DFT results

compound  space group  system  theory  remark  result  experiment
orthorhombic BaSiN2  Cmce  -  PBEsol  -  formation energy -1.29 eV per atom  -
tetragonal ScRhPtIn  I-4m2  -  PBEsol  -  density of states within about 0.2 eV of the Fermi level 0.284 states/eV per atom; mean Fermi velocity 7.094 10⁵ m/s; shear modulus (Hill average) 69.30 GPa; Young's modulus (Hill average) 182.7 GPa; elastic constant C11 229.1 GPa; elastic constant C12 119.9 GPa  -
Sn3Si5GeC3  Cm  -1.5% biaxial strain in the (001) plane  PET-OMAD-S (machine-learned potential)  without LO-TO splitting  highest zone-center phonon frequency 725 cm⁻¹  -
Mg6Ti2NbPb3  C2/m  -  LDA  -  theoretical band gap 0.00 eV  -
ZnSe  -  +1.5% strain applied along the [001] axis  PBEsol  without LO-TO splitting  highest zone-center phonon frequency 208 cm⁻¹  unstrained ZnSe (zinc blende, F-43m): highest zone-centre phonon = 205 cm⁻¹ (powder, 300 K, Raman scattering)
tetragonal La2MgZnN  P4/mmm  -  r2SCAN  -  lowest optical phonon at the zone centre (negative if imaginary) -68.19 cm⁻¹  -
PtBr3I  C2/m  -  HISS+SOC  -  theoretical band gap 1.00 eV  -
Au2CuSn  R3m  -  PBEsol  -  lowest optical phonon at the zone centre (negative if imaginary) 80.21 cm⁻¹; resistivity from phonons at 300 K (in the basal plane) 11.95 μΩ cm; resistivity from phonons at 300 K (along c) 14.42 μΩ cm; electron-phonon coupling constant λ 0.586; electrons' mean free path at 300 K 8.379 nm  -
MoRh2  Immm  -  r2SCAN+rVV10  -  formation energy -0.18 eV per atom  -
cubic CaPbF6  Fm-3m  at 4 gigapascals  r2SCAN  without LO-TO splitting  highest zone-center phonon frequency 632 cm⁻¹  -
monoclinic Ag2Pb2BrCl5  Cm  -  PBEsol  -  highest zone-centre vibration of the computed cell 225.5 cm⁻¹; energy of mixing from AgPbBr3 and AgPbCl3 in the Pm structure -1.047 meV/atom  -
tungstenite (WS2)  P63/mmc  biaxially strained by -0.75% in the (0001) plane  r2SCAN+rVV10  -  energy relative to the unstrained cell 2.088 meV/atom; mean in-plane stress, positive in tension -2.418 GPa  -
Zr2Ta2CoIrSi4  C222  -  MACE-MPA-0 (machine-learned potential)  -  lowest optical phonon at the zone centre (negative if imaginary) 35.26 cm⁻¹  -
orthorhombic Li2GeSe3  Imm2  -  HSE06  -  theoretical band gap 1.52 eV  -
rhombohedral Cd4PbS5  R3m  -  WC  -  theoretical band gap 1.28 eV  -
CsCa4P2As  P4/mmm  -  PBEsol  -  elastic constant C44 -2.07 GPa  -
VW2N3  R32  -  PBEsol  -  lowest optical phonon at the zone centre (negative if imaginary) 195.1 cm⁻¹; resistivity from phonons at 300 K (in the basal plane) 15.55 μΩ cm; resistivity from phonons at 300 K (along c) 12.12 μΩ cm; electron-phonon coupling constant λ 0.606; electrons' mean free path at 300 K 4.965 nm  -
Au3Ag2Sn  R32  -  optB86b-vdW  -  density of states within about 0.2 eV of the Fermi level 0.250 states/eV per atom  -
tetragonal NbTiZnIn  P4mm  -  PET-OMat-S (machine-learned potential)  -  elastic constant C44 81.92 GPa; Poisson's ratio (Hill average) 0.294; longitudinal speed of sound in a polycrystal 5.016 km/s; transverse speed of sound in a polycrystal 2.710 km/s; elastic Debye temperature 345.3 K  -
rhombohedral TlSnBr3  R3c  -  PBEsol  -  volume 36.2 Å³ per atom  -
rhombohedral Hf2ZrSe6  R-3  -  MS-B86bl  -  theoretical band gap 0.59 eV  -
rhombohedral RbSnBr3  R-3c  -  r2SCAN  -  highest zone-centre vibration of the computed cell 151.5 cm⁻¹  -
monoclinic Al4N3Sb  Cm  -  r2SCAN  -  mean distance from the Sb site to its 4 nearest neighbours 2.751 Å  -
WC-type RuB  -  -  r2SCAN  -  volume 10.1 Å³ per atom  -